MACE-MPA-0 (machine-learned potential) predicts that an antimony substitutional on niobium in HfNbO4 (P-4m2, tetragonal) (1-in-4 replacement) has a ΔE_sub of 1.58 eV.

HSE predicts that a neutral Ge vacancy in CsGeI3 (R3m) (45-atom cell) has a computed maximum gap around the Fermi energy of 2.091 eV. As measured, undoped CsGeI3 (R3m) has a band gap of 1.6 eV.

r²SCAN predicts that Ag substituting for Ca in CaMgF4 (P4/mmm) (1 in 4) has a lattice parameter a of 3.635 Å, a lattice parameter c of 5.276 Å, a ⟨dNN⟩ (dopant site, 8-fold coordination) of 2.315 Å and a relative change in volume per atom of -0.456 %.

LDA (VWN) predicts that S4TiV (P2/m, monoclinic) (remark: doubtful) has a largest local spin magnetic moment μ_spin of 0.000 μB.

LDA gives a sheet of BiSc3Se2Te2S2 (remark: doubtful: it includes the strain energy of another functional's geometry) an enthalpy of mixing from the two-dimensional end members BiSc3Se2Te4 and BiSc3Se2S4 of the same structure type of 14.09 meV per atom.

HSE06@PBE predicts that a (1 1 0) slab of halite (ClNa) (7.9 Å thin film) has a computed E_gap of 5.65 eV. In the lab, bulk ClNa (Fm-3m) shows an optical gap of 7.9 eV (lowest absorption peak).

GGA-PBE predicts that Ni substituting for Co in MnCo2Ge (Fm-3m) (25% Ni) has a lattice parameter a of 5.762 Å, a ⟨dNN⟩ (dopant site, 8-fold coordination) of 2.503 Å and a relative change in volume per atom of 1.598 %.

GGA-PBE gives GeIrRhZn (F-43m, cubic) a minimum optical phonon frequency ω_min at the Γ point (imaginary modes negative) of 141.7 1/cm.

HSE gives a neutral phosphorus-on-gallium antisite defect (site 3 of 6) in As2Ga3P (P3m1, trigonal) (supercell size: 36 atoms) a computed maximum gap around the Fermi energy of 0.601 eV.

HSE06@PBE predicts that the Cl3GeRb(1 0 0) surface (P21/m, monoclinic) (21.9 Å thin film) has a computed direct gap Eg,dir of 4.665 eV. In experiments on bulk Cl3GeRb (P21/m), the optical gap is 3.9 eV (powder, UV-visible absorption edge).

r²SCAN gives the (11-20) surface of InAl2N3 (P3m1) (6.5 Å film) a γ_surf of 1.77 J m⁻².

GGA-PBEsol gives the GeSiW(1 1 0) surface (I4mm, tetragonal) (18.4 Å thin film) a computed E_gap of 0.00 eV.